DFT results

## rock-salt LaTe (space group Fm-3m)
LAK results
formation energy per atom: -1.6 eV/atom
expt.: formation enthalpy = -279.2 kJ/mol, or -1.447 eV/atom (298 K, Knudsen effusion mass spectrometry)

## InF3 (indium fluoride) (space group R-3c)
revPBE+D3 results
formation energy per atom: -2.4 eV/atom
expt.: formation enthalpy = -1189.9 kJ/mol (298 K)

## Pd(IO3)2 (space group Pbca)
HSEsol results
formation energy per atom: -0.3 eV/atom

## KB3O5 (space group P2_1/c)
HSE06+D3 results
formation energy per atom: -2.5 eV/atom
expt.: K2B6O10 (phase not stated): formation enthalpy = -1107.4 kcal/mol (polycrystal, 298 K, solution calorimetry)

## C15 ScIr2
BEEF-vdW results
formation energy per atom: -0.7 eV/atom
expt.: formation enthalpy = -199 kJ/mol (by direct synthesis calorimetry)

## RbBiGeS4 (space group P21/c)
r2SCAN+D3 results
formation energy per atom: -0.8 eV/atom

## D03 Mn3Si
AM05 results
formation energy per atom: -0.4 eV/atom
expt.: formation enthalpy = -137 kJ/mol (298 K)

## Ni3B (nickel boride) (space group Pnma), at the r2SCAN geometry
RPA results
formation energy per atom: -0.2 eV/atom
expt.: formation enthalpy = -88.9 kJ/mol (orthorhombic, 298 K)

## BaB6 (barium boride) (space group Pm-3m)
vdW-DF3-opt2 results
formation energy per atom: -0.5 eV/atom
expt.: formation enthalpy = -79.6 kcal/mol (298 K)

## pyrophanite (MnTiO3) (space group R-3)
PBE0 results
formation energy per atom: -2.8 eV/atom
expt.: formation enthalpy = -1355.6 kJ/mol, or -2.81 eV/atom (298 K)

## cubic BSb
vdW-DF2 results
formation energy per atom: 0.5 eV/atom

## Ba3GeS5 (space group Pnma)
r2SCANh results
formation energy per atom: -1.9 eV/atom

## AlB2-type HoB2
MS2 results
formation energy per atom: -0.6 eV/atom

## gillespite I (BaFeSi4O10)
revTPSS results
formation energy per atom: -2.7 eV/atom

## CsGdCdSe3 (space group Cmcm)
HSE06+D3 results
formation energy per atom: -1.6 eV/atom

## Th2S3 (space group Pnma)
rVV10 results
formation energy per atom: -2.0 eV/atom
expt.: formation enthalpy = -262 kcal/mol (298 K)